DFT results

TaNbAs2 [Imm2] (+0.8% biaxial strain in the (100) plane) was studied in r²SCAN, where its E_strain equals 1.751 meV/atom and its mean in-plane normal stress in the tension-positive convention equals 2.214 GPa.

Within MACE-MPA-0+D3(BJ) (machine-learned potential), SnGeSiN4 [P2_1/m, no. 11] (under biaxial strain of -1% in the (001) plane) is found to have an E_strain of 1.972 meV/atom and a mean in-plane normal stress in the tension-positive convention of -2.430 GPa.

Tl2V3BiO8 [C2/m, no. 12] was studied in PBE+U, where its cell length a equals 10.71 Å, its b equals 6.200 Å, its unit-cell parameter c equals 7.202 Å and its β angle of the conventional unit cell equals 122.4 degrees.

B1 AlN (P = 10 GPa) was studied in MEAM (force field), where its Hill-averaged shear modulus G_H equals 249.6 GPa, its Young's modulus E in the Hill approximation equals 597.1 GPa and its enthalpy difference with respect to wurtzite equals -47.38 meV/atom. In experiments on AlN (P63mc) at ambient pressure, the shear modulus is 126 GPa (ceramic, hot-pressed) and the Young's modulus is 320 GPa (ceramic).

Within GGA-PBE, LuGaSn [Imma, no. 74] is found to have a formation energy of -0.31 eV per atom.

Within PBE+D3(BJ), HfZrSe4 [P-3m1, no. 164] is found to have a cell length a of 3.728 Å, a unit-cell parameter c of 12.11 Å, a ρ of 6.670 g/cm^3, an avg. NN distance r_NN of 2.676 Å, a shortest Zr–neighbor distance in the first coordination shell of 2.683 Å and a d_max from Zr to its first coordination shell of 2.683 Å.

Within GGA-PBEsol, h-ScN (remark: without LO-TO splitting) is found to have a highest Γ-point phonon frequency of 502 cm-1. Experiment gives ScN (Fm-3m) a highest zone-centre phonon of 340.7 cm⁻¹ (film, spectroscopic ellipsometry).

Within GFN1-xTB (tight binding), cubic BAs [F-43m] is found to have a theoretical lowest direct band-gap energy E_dir of 3.498 eV. Measurements on BAs (F-43m) find a smallest direct gap of 4.12 eV (zinc blende, 300 K, spectroscopic ellipsometry).